DFT results

We ran PBEsol on Co1 Ir1 Si2 W2 in R3̄m, rhombohedral and found that its volume is 16 Å³ per atom.
When Ni1 Ru3 W2 in Cm, monoclinic is calculated with optPBE-vdW, the volume is 14 Å³ per atom.
We ran CHGNet 0.3.0 (machine-learned potential) on Co1 Pu2 in P6̄2m, hexagonal and found that its volume is 21 Å³ per atom.
When monoclinic benzene (C₆H₆) in P2₁/c, monoclinic (-3% biaxial strain in the (001) plane) is calculated with r²SCAN+D3(BJ)-ATM, the volume is 9 Å³ per atom. As measured, unstrained C6H6 (P21/c) has a volume of 8.37 Å³/atom (120 K, diffraction).